F4 K1 Na1 Ni1 (Fmm2), under biaxial strain of -2% in the (110) plane by PET-OMat-S+D3(BJ) (machine-learned potential) → atomic volume 13.8 Å³/atom
Cd1 Ge1 Mg1 O6 Sn1 (R3), under biaxial strain of +1.5% in the (0001) plane by PET-OMat-S (machine-learned potential) → atomic volume 11.6 Å³/atom
wurtzite gallium mononitride (P6_3mc), under biaxial strain of +0.75% in the (0001) plane by DFT (PBEsol) → atomic volume 11.5 Å³/atom [experiment: unstrained GaN (P63mc): volume 11.52 Å³/atom (diffraction)]
Hg1 O2 Ti2 (P4mm) by DFT (PBE) → atomic volume 18.0 Å³/atom
LiFeS2 (C2/m), +1.5% biaxial strain in the (001) plane by DFT (PBEsol) → atomic volume 14.0 Å³/atom
Cu1 Pd2 Sn1 (P3m1), 8 GPa by MACE-MPA-0 (machine-learned potential) → atomic volume 16.1 Å³/atom
Si5CGe4 (Imm2), +1.5% biaxial strain in the (001) plane by DFT (PBEsol) → atomic volume 18.8 Å³/atom
GaAl2Sb3 (P3m1) by PBEsol+D3 → atomic volume 28.5 Å³/atom